Simulation summary

Al2O3 (R-3), -4.5% biaxial strain in the (0001) plane, other dimensions held by GW (G0W0 from PBE) => calculated E_g^dir 9.533 eV; vs experimental value: unstrained Al2O3 (R-3c): band gap = 9.0 eV
potassium antimonide (Fm-3m, #225), at 2 GPa by r²SCAN => calculated E_g^dir 1.819 eV; vs experimental value: K3Sb (hexagonal, Na3As type, P63/mmc): band gap = 1.1 eV (n-type)
anatase-type zirconium dioxide, -0.75% uniaxial strain along [001] by PBE0@PBE => calculated E_g^dir 6.823 eV; vs experimental value: unstrained ZrO2 (monoclinic, P21/c): smallest direct gap = 5.3 eV (electron energy loss spectroscopy)
strontium zirconium titanium oxide (Sr2ZrTiO6) (Pmm2, #25) by r²SCAN => calculated E_g^dir 3.336 eV
PTO (Pm-3m, #221) by PBE+U => calculated E_g^dir 2.070 eV
AgInSi2O6 (I-42m, #121), at 4 GPa by PW91 => calculated E_g^dir 1.129 eV
tin magnesium oxide (SnMgO2) (Pm, #6), at 1.5 GPa by HSE06 => calculated E_g^dir 2.284 eV
ZrHfSrBaO6 (P2/m, #10), at 8 GPa by HSE06@PBE => calculated E_g^dir 5.390 eV
In2GaAlS6 (P-6m2) by HSE06@PBE => calculated E_g^dir 1.035 eV
SnGeSi6 (R3m, #160), at 1 GPa by HSE06 => calculated E_g^dir 0.822 eV
tungsten molybdenum oxide (WMoO6) (Pmn2_1, #31), +2% biaxial strain in the (010) plane, other dimensions held by LDA => calculated E_g^dir 2.398 eV
barium strontium titanium oxide (Ba2SrTi3O9) (Cmm2, #35) by AM05 => calculated E_g^dir 2.069 eV